strontium yttrium fluoride SrYF5 (C2/m, no. 12)
functional: HSE06 hybrid DFT
cell volume per atom: 20 Å³/atom

Hf-Zr-Co compound HfZr2Co (Cmc21, no. 36)
functional: GGA-PBEsol
cell volume per atom: 19 Å³/atom

CaRuO3 (P6322)
functional: MACE-MPA-0 (machine-learned potential)
cell volume per atom: 14 Å³/atom
lab value: CaRuO3 (Pnma): volume = 11.29 Å³/atom (diffraction)

Co3AgPd2Sb6 (R-3)
functional: r2SCAN+rVV10
cell volume per atom: 19 Å³/atom

SrCa2Cr3Ni3P6 (F222, no. 22)
functional: GGA-PBEsol
cell volume per atom: 16 Å³/atom

SrTlO2Br (P21/m, no. 11)
functional: GGA-PBEsol
cell volume per atom: 24 Å³/atom

Cd4Zr3ScBi4 (I-42m)
functional: r2SCAN meta-GGA
cell volume per atom: 25 Å³/atom

Hf4Mn2Ir4NiPtAl4 (I-42m, no. 121)
functional: SevenNet-0 (machine-learned potential)
cell volume per atom: 15 Å³/atom

niobium titanium molybdenum carbide Nb2TiMoC4 (I-4m2, no. 119)
functional: PET-MAD-S 1.6 (machine-learned potential)
cell volume per atom: 11 Å³/atom

Ba2GeAs2 (P21/c, no. 14)
functional: GGA-PBEsol
cell volume per atom: 30 Å³/atom

sodium silver indium telluride NaAgIn2Te4 (I-42m, no. 121)
functional: PET-OMat-S (machine-learned potential)
cell volume per atom: 37 Å³/atom

Ta4Nb5Rh (P4/mmm)
functional: GGA-PBEsol
cell volume per atom: 17 Å³/atom

Ga6PNAs3Sb (Pm)
functional: PET-OMat-S (machine-learned potential)
cell volume per atom: 22 Å³/atom

Ni3PdAu2Zn2 (Fmmm)
functional: SevenNet-l3i5 (machine-learned potential)
cell volume per atom: 14 Å³/atom

Ga4BNP4 (Cm, no. 8)
functional: MACE-MPA-0 (machine-learned potential)
cell volume per atom: 17 Å³/atom

Fe-Pd-Co compound FePd4Co4 (C2/m, no. 12)
functional: MACE-MPA-0 (machine-learned potential)
cell volume per atom: 13 Å³/atom

Be-Ru compound Be2Ru (P63/mmc, no. 194)
functional: r2SCAN meta-GGA
cell volume per atom: 9 Å³/atom

BaVNiAsP (C2221, no. 20)
functional: GGA-PBEsol
cell volume per atom: 19 Å³/atom

sulphur (C2/c, no. 15)
functional: rev-vdW-DF2
cell volume per atom: 24 Å³/atom
lab value: volume = 25.31 Å³/atom (163 K, diffraction)

Zn4In2AsPN8 (Pm, no. 6)
functional: GGA-PBEsol
cell volume per atom: 12 Å³/atom

manganese iridium chloride MnIrCl6 (C2, no. 5)
functional: rev-vdW-DF2
cell volume per atom: 22 Å³/atom

NbRuCu (I4mm)
functional: r2SCAN meta-GGA
cell volume per atom: 15 Å³/atom

Ni4Ag5 (I4/mmm)
functional: GGA-PBEsol
cell volume per atom: 14 Å³/atom

AgHgS (C2/m)
functional: MACE-MPA-0 (machine-learned potential)
remark: doubtful: it relaxed to a cell whose proportions differ from the given one's by over 8%
cell volume per atom: 26 Å³/atom

MgCdZnHgS4 (I-4)
functional: r2SCAN meta-GGA
cell volume per atom: 23 Å³/atom

La-Ni-In compound LaNi2In (Pmma, no. 51)
functional: MACE-MPA-0 (machine-learned potential)
cell volume per atom: 20 Å³/atom

NaBeP (P-6m2)
functional: r2SCAN meta-GGA
cell volume per atom: 17 Å³/atom

hafnium bismuth antimonide HfBi2Sb (Cmc21, no. 36)
functional: GGA-PBEsol
cell volume per atom: 26 Å³/atom

rubidium lithium zinc oxide RbLiZnO2 (C2/m, no. 12)
functional: r2SCAN+D4
cell volume per atom: 14 Å³/atom

Mg3La3Cu3As2P4 (Cm, no. 8)
functional: GGA-PBEsol
cell volume per atom: 21 Å³/atom

Ir-Zn-Ga compound Ir2ZnGa (Cmmm, no. 65)
functional: SevenNet-0 (machine-learned potential)
cell volume per atom: 14 Å³/atom

strontium ruthenium oxide Sr3RuO5 (Immm, no. 71)
functional: GGA-PBEsol
cell volume per atom: 14 Å³/atom